Simulation summary

## hexagonal yttrium hydroxide (P6$_{3}$/m)
r²SCAN+rVV10 results
formation energy: -2.15 eV per atom
experiment: formation enthalpy = -337.6 kcal/mol (298 K)

## La$_{2}$NiRhO$_{6}$ (P2$_{1}$/c)
r²SCAN+U results
formation energy: -2.51 eV per atom

## LaNiCd (P$\bar{6}$2m)
r2SCAN meta-GGA results
formation energy: -0.32 eV per atom

## Er$_{3}$Ag$_{2}$Ga$_{9}$ (Immm)
r2SCAN meta-GGA results
formation energy: -0.47 eV per atom

## Zr$_{6}$Nb$_{2}$O$_{17}$ (C2)
r2SCAN meta-GGA results
formation energy: -3.48 eV per atom

## antifluorite Na2S (Fm-3m)
r²SCAN+rVV10 results
formation energy: -1.27 eV per atom
experiment: formation enthalpy = -365 kJ/mol (298 K, thermochemical tables)

## MgHf$_{2}$ (P6$_{3}$/mmc)
r2SCAN meta-GGA results
formation energy: 0.09 eV per atom

## Sr3CrN3 (P63/m)
r2SCAN meta-GGA results
formation energy: -0.98 eV per atom

## LiNi$_{2}$Ir (Cmmm)
r2SCAN meta-GGA results
formation energy: -0.11 eV per atom

## BPS4 (I222)
r²SCAN+rVV10 results
formation energy: -0.35 eV per atom

## cesium calcium phosphate (CsCaPO$_{4}$) (P2$_{1}$/m)
r2SCAN meta-GGA results
formation energy: -2.85 eV per atom

## Sc$_{7}$Ge$_{2}$Te$_{2}$ (C2/m)
r2SCAN meta-GGA results
formation energy: -0.89 eV per atom

## AlGeS (R$\bar{3}$m)
r2SCAN meta-GGA results
formation energy: -0.67 eV per atom

## Sc5As4Te (R-3m)
r2SCAN meta-GGA results
formation energy: -1.57 eV per atom

## palladium phosphide sulfide (PdPS) (Pbcn)
r²SCAN+rVV10 results
formation energy: -0.51 eV per atom

## boron nitride (BN) (Fm$\bar{3}$m)
r2SCAN meta-GGA results
formation energy: 0.56 eV per atom
experiment: BN (hexagonal, P63/mmc): formation enthalpy = -254.4 kJ/mol (298 K)

## Sr$_{6}$BiO$_{8}$ (Fm$\bar{3}$m)
r2SCAN meta-GGA results
formation energy: -2.62 eV per atom

## LiAlGeS$_{4}$ (I$\bar{4}$)
r2SCAN meta-GGA results
formation energy: -1.01 eV per atom

## iron(II) oxide (FeO) (C2/m)
HSE06 hybrid DFT results
formation energy: -1.53 eV per atom
experiment: FeO (Fm-3m): formation enthalpy = -272 kJ/mol (powder, tabulated thermochemical value)

## D019 Fe3Ge (P63/mmc)
r2SCAN meta-GGA results
formation energy: -0.04 eV per atom

## AgSb$_{2}$Te$_{4}$ (R$\bar{3}$m)
r²SCAN+rVV10 results
formation energy: -0.11 eV per atom

## BaMo3O10 (P21/c)
r2SCAN meta-GGA results
formation energy: -2.36 eV per atom

## Mg$_{6}$MnO$_{8}$ (Fm$\bar{3}$m)
r2SCAN meta-GGA results
formation energy: -2.82 eV per atom

## β-potassium hexafluoroaluminate
r2SCAN meta-GGA results
formation energy: -3.44 eV per atom
experiment: K3AlF6 (I41/a): formation enthalpy = -3358.1 kJ/mol, or -3.4804 eV/atom

## Cs$_{2}$PdAs$_{2}$ (Cmcm)
r²SCAN+rVV10 results
formation energy: -0.45 eV per atom

## LiNb$_{2}$O$_{5}$ (Cc)
r2SCAN meta-GGA results
formation energy: -2.72 eV per atom

## YCoGa (Pnma), spin-unpolarized
r2SCAN meta-GGA results
formation energy: -0.37 eV per atom

## Ti$_{10}$CrSb$_{5}$ (I422)
r2SCAN meta-GGA results
formation energy: -0.50 eV per atom

## La16Ni8O33 (I-4)
r2SCAN meta-GGA results
formation energy: -2.94 eV per atom

## La2Al7 (P-3m1)
r2SCAN meta-GGA results
formation energy: -0.40 eV per atom

## Zn$_{2}$Mn$_{3}$O$_{8}$ (P6$_{3}$mc)
r²SCAN+U results
formation energy: -1.83 eV per atom

## Mn3PaO6 (P1)
HSE06 hybrid DFT results
formation energy: -2.51 eV per atom